PET-MAD-S 1.6 (machine-learned potential) run on (101) Cu2ZnI4 surface (I-42m), 15.9 Å thick film finished: surface formation energy = 0.13 J/m2
DFT (r2SCAN) run on TaNb5Ga2N2 (Amm2) finished: V/N = 14.5 Å³/atom
BEEF-vdW run on (100) WCoPt2 surface (I4/mmm), 5.7 Å thick film finished: largest local magnetic moment (spin contribution) = 1.796 μB
hybrid DFT (HSE06) run on SrCa5O6 (C2/m), Bi-on-Ca substitution (site 1 of 3), 1 of 15 replaced (remark: doubtful: it includes the strain energy of another functional's geometry) finished: substitutional energy = 6.30 eV
rev-vdW-DF2 run on HfSn2S6 (P-3m1), neutral Hf vacancy defect, 36-atom simulation cell, with respect to the elemental phases finished: formation energy E_f = 8.93 eV
hybrid DFT (HSE06) run on alpha-germanium selenide (Pnma), Bi-on-Se substitution, 1 of 16 replaced finished: calculated widest band gap in the vicinity of the Fermi level = 0.856 eV, calculated highest occupied to lowest unoccupied eigenvalue gap = 0.000 eV [experimental value: undoped GeSe (Pnma): band gap = 1.13 eV (single crystal, room-temperature absorption)]
DFT (r2SCAN) run on LaAl3Si (I4mm), In substituting for Al (5-fold site), 1 in 15 finished: lattice constant a = 4.284 Å, c lattice constant = 11.14 Å, average nearest-neighbor distance at the 5-coordinate dopant site = 2.716 Å, change in average atomic volume = 1.610 %
DFT-PBEsol run on (11-20) SrZnSi surface (P6_3/mmc), 8.5 Å thick film finished: E_vac − E_CBM = 3.16 eV
DFT-PBEsol run on MoCo3 (Pmmn), (001) surface, 8.8 Å film finished: electron work function = 4.50 eV
MACE-MPA-0 (machine-learned potential) run on tin disulfide (I4_1/amd), C-on-S substitution, 1 of 16 replaced finished: substitutional energy = 4.57 eV
hybrid DFT (HSE06) run on Ir2RhCoAl4 (R-3m), Ge substituting for Al (next to 6 Al, 3 Co, 4 Ir and 1 Rh), 1 in 16 finished: D(E) averaged from about 0.4 eV below to about 0.4 eV above EF = 0.238 states/eV per atom, spin polarisation near the Fermi level = 46.74 %, largest local magnetic moment (spin contribution) = 1.578 μB
DFT (LDA) run on TaMoAs4 (P2/m) finished: D(E) averaged from about 0.4 eV below to about 0.4 eV above EF = 0.363 states/eV per atom